DFT results

Ga3P2As (space group P3m1), on the lattice of Al3P2As
functional: PBEsol+SOC
theoretical smallest direct gap: 1.003 eV

Lu5YO9 (space group P31m), on the lattice of La5YO9
functional: r2SCAN0
theoretical smallest direct gap: 5.633 eV

W3MoSe2Te6 (space group P3m1), -1.2% uniaxial strain along [1-100]
functional: DFT-PBEsol
theoretical smallest direct gap: 0.417 eV

rhombohedral Mg1 Te1 (space group R-3m, no. 166)
functional: vdW-DF
theoretical smallest direct gap: 2.411 eV
observed: Mg1 Te1 (F-43m): band gap 3.6 eV

AlNbO4 (space group Cmmm), +3% uniaxial strain along [100]
functional: DD-PBE0
theoretical smallest direct gap: 3.158 eV

hexagonal Br1 F2 Na1 (space group P6_3/mmc, no. 194)
functional: hybrid DFT (HSE06)
theoretical smallest direct gap: 3.180 eV

trigonal Be1 Cd2 Se3 (space group P3m1, no. 156)
functional: evGW0@r2SCAN
theoretical smallest direct gap: 2.022 eV

rhombohedral H2 Te1 Zr1 (space group R3m, no. 160)
functional: HSEsol
theoretical smallest direct gap: 1.072 eV

sinoite (Si2N2O)
functional: hybrid DFT (HSE06)
theoretical smallest direct gap: 6.567 eV

rhombohedral Al6 Si5 (space group R-3c, no. 167)
functional: DD-RSH-CAM
theoretical smallest direct gap: 1.117 eV

hexagonal Br1 H1 I1 Y1 (space group P6_3mc, no. 186), at 1 GPa
functional: GW (G0W0@HSE06)
theoretical smallest direct gap: 5.180 eV

tetragonal C1 Ga4 O4 (space group I-4, no. 82)
functional: hybrid DFT (HSE06)
theoretical smallest direct gap: 3.475 eV